DFT results

LDA predicts that AgHg2InSe4 (space group I-42m) (remark: without LO-TO splitting) has a maximum zone-center phonon frequency (no LO-TO splitting) of 212 cm-1. GFN1-xTB (tight binding) predicts that ordered InAs0.8Sb0.2 (space group R3m) (remark: without LO-TO splitting) has a maximum zone-center phonon frequency (no LO-TO splitting) of 232 cm-1. HSE gives Ni4LiSb (space group C2/m) (remark: without LO-TO splitting) a maximum zone-center phonon frequency (no LO-TO splitting) of 478 cm-1. r²SCAN predicts that Au2In2BiSb (space group P-4m2) ((001)-plane biaxial strain: +2%) (remark: without LO-TO splitting) has a maximum zone-center phonon frequency (no LO-TO splitting) of 128 cm-1. r2SCAN+rVV10 predicts that MnSeF (space group P3m1) (remark: without LO-TO splitting) has a maximum zone-center phonon frequency (no LO-TO splitting) of 313 cm-1. r²SCAN gives Mg3S2Se (space group Immm) (remark: without LO-TO splitting) a maximum zone-center phonon frequency (no LO-TO splitting) of 281 cm-1. When unstrained ZnS (F-43m) is measured, the highest zone-centre phonon is 277 cm⁻¹ (Raman scattering at room temperature). GGA-PBEsol predicts that zinc sulfide (ZnS) (space group P3m1) ((0001)-plane biaxial strain: +2.4%) (remark: without LO-TO splitting) has a maximum zone-center phonon frequency (no LO-TO splitting) of 330 cm-1. PET-MAD-S 1.6 (machine-learned potential) gives MgCd3Zn2Se6 (space group P3m1) (remark: without LO-TO splitting) a maximum zone-center phonon frequency (no LO-TO splitting) of 317 cm-1. GGA-PBEsol predicts that HgBe2SSe2 (space group P3m1) (remark: without LO-TO splitting) has a maximum zone-center phonon frequency (no LO-TO splitting) of 594 cm-1. LDA gives Mn2FeNi (space group Pmm2) (remark: without LO-TO splitting) a maximum zone-center phonon frequency (no LO-TO splitting) of 346 cm-1. GGA-PBEsol gives lithium indium telluride (LiInTe2) (space group P3m1) (remark: without LO-TO splitting) a maximum zone-center phonon frequency (no LO-TO splitting) of 326 cm-1. SevenNet-l3i5+D3(BJ) (machine-learned potential) gives ordered Ba0.5Ca0.5F (space group R-3m) (uniaxial strain ε = +1.6% along [11-20]) (remark: without LO-TO splitting) a maximum zone-center phonon frequency (no LO-TO splitting) of 322 cm-1. HSE gives Zn2MoO5 (space group C2) (under 6 GPa) (remark: without LO-TO splitting) a maximum zone-center phonon frequency (no LO-TO splitting) of 878 cm-1. r²SCAN gives In2GaAl2N5 (space group Imm2) (remark: without LO-TO splitting) a maximum zone-center phonon frequency (no LO-TO splitting) of 756 cm-1. GGA-PBEsol predicts that ScGaZnO4 (space group R3m) (-0.75% biaxial strain in the (0001) plane) (remark: without LO-TO splitting) has a maximum zone-center phonon frequency (no LO-TO splitting) of 648 cm-1. SOGGA predicts that WCu2Ni (space group Pmmm) (remark: without LO-TO splitting) has a maximum zone-center phonon frequency (no LO-TO splitting) of 264 cm-1. SevenNet-0 (machine-learned potential) gives HfGeSe4 (space group I41/a) (uniaxial strain ε = -1.2% along [100]) (remark: without LO-TO splitting) a maximum zone-center phonon frequency (no LO-TO splitting) of 209 cm-1. PET-OMat-S (machine-learned potential) gives ZrSi2CGe2 (space group Imm2) ((100)-plane biaxial strain: +1.5%) (remark: without LO-TO splitting) a maximum zone-center phonon frequency (no LO-TO splitting) of 730 cm-1. PET-MAD-S 1.6 (machine-learned potential) predicts that KBrCl2 (space group R-3m) (constrained to the RbBrCl2 lattice) (remark: without LO-TO splitting) has a maximum zone-center phonon frequency (no LO-TO splitting) of 260 cm-1. MACE-MPA-0 (machine-learned potential) gives In3GaSbAs3 (space group R3m) (remark: without LO-TO splitting) a maximum zone-center phonon frequency (no LO-TO splitting) of 227 cm-1. HSE gives PdPtAgZn (space group I4/mmm) (remark: without LO-TO splitting) a maximum zone-center phonon frequency (no LO-TO splitting) of 214 cm-1. r²SCAN predicts that Sr2NiO3 (space group Immm) (remark: without LO-TO splitting) has a maximum zone-center phonon frequency (no LO-TO splitting) of 553 cm-1. r2SCAN+rVV10 predicts that Ti3S2Se3Te (space group P3m1) (+1.8% shear, axes [11-20] and [1-100]) (remark: without LO-TO splitting) has a maximum zone-center phonon frequency (no LO-TO splitting) of 357 cm-1. HSE predicts that Mg3TiRh4 (space group P4/mmm) (remark: without LO-TO splitting) has a maximum zone-center phonon frequency (no LO-TO splitting) of 348 cm-1.